First-principles data

Compound; Symmetry; Case; lab value; Functional; Remark; Volume [Å³ per atom]
NiMo3; Pm-3m, #221; -; -; PBE; -; 15
MoWN2; P-3m1, #164; -; -; PET-MAD-S 1.6 (machine-learned potential); doubtful: the cells may differ in a second way, such as a distortion that only some of them made, so their differences needn't come from the stated change; 10
Fe3LaSi2; P6/mmm, #191; ε_biax = -1.2% in the (0001) plane; -; MACE-MPA-0 (machine-learned potential); -; 15
CoCd2MgO4; Cm, #8; -; -; r²SCAN; -; 14
bcc Na; -; -; volume = 37.98 Å³/atom (78 K, diffraction); PBEsol; doubtful; 36
NaHS; P21/m, #11; -; -; LDA; -; 16
1T-SnSe2; P-3m1; -; volume = 25.74 Å³/atom (diffraction); PBE+D3(BJ); -; 26
WMoO6; P21; -1.5% uniaxial strain along [010]; -; PBEsol; -; 14
Al2BN3; P3m1, #156; pressurized to 6 GPa; -; PET-OMat-S (machine-learned potential); -; 9
NbTaSe5; P2/m, #10; -; -; r²SCAN; -; 29
SnGeSi2O8; Cmm2; -3% biaxial strain in the (001) plane; -; MACE-MPA-0 (machine-learned potential); -; 9
Mo2SSe3; P3m1, #156; -; -; LDA; -; 19
MoHfNa2O6; R3, #146; -; -; PBEsol; -; 12
Ge3C; P-4m2, #115; -; -; vdW-DF-cx; -; 17
LiScF4; R-3m; at 6 GPa; -; PBE; -; 11
GaFeSr2F9; P21, #4; -; -; PBE+U; -; 15